Simulation summary

Calculations on LiH2N (No. 70) with PBE+D3(BJ) yield a ΔE_f of -0.58 eV per atom. Experimentally, LiH2N (I-4) has a formation enthalpy of -0.4651 eV/atom (single crystal, 298 K).
Calculations on Al3YSc2N6 (No. 12) with PET-OMat-S (machine-learned potential) yield a compression modulus of 158 GPa.
With LAK, we obtain for CoPd2NiGe4 (Pm) (+0.75% uniaxial strain along [001]) an electronic DOS in a window of about ±0.2 eV centered on the Fermi energy of 0.276 states/eV per atom.
Calculations on GaInO3 (No. 155) (under biaxial strain of +2.4% in the (0001) plane) with GGA-PBE yield an electron band mass of 0.14 m0.
Calculations on CoFeRuSi (No. 216) with revPBE yield a net spin moment of 1.14 μ_B/atom. Measurements on it find a saturation moment per atom of 1.2 μB (5 K, isothermal magnetisation).
Calculations on NbPSe (No. 71) with GGA-PBEsol yield a mean atomic volume of 17.0 Å³/atom. As measured, it has a volume of 17.15 Å³/atom (diffraction).
With MACE-MPA-0+D3(BJ) (machine-learned potential), we obtain for 1T-hafnium diselenide (No. 164) (under biaxial strain of -4.5% in the (0001) plane) an E_strained − E_unstrained of 42.39 meV per atom and a ⟨σ_∥⟩ (tension positive) of -6.902 GPa.
With GGA-PBEsol, we obtain for MgCd3S3Se (No. 160) a single-crystal elastic constant C13 of 41.58 GPa, a single-crystal elastic constant C33 of 91.51 GPa, a single-crystal elastic constant C44 of 14.56 GPa, a polycrystalline Poisson's ratio ν (Hill average) of 0.368, a polycrystalline longitudinal elastic wave velocity v_l of 4.254 km s⁻¹ and a transverse elastic wave velocity in the polycrystal of 1.944 km s⁻¹.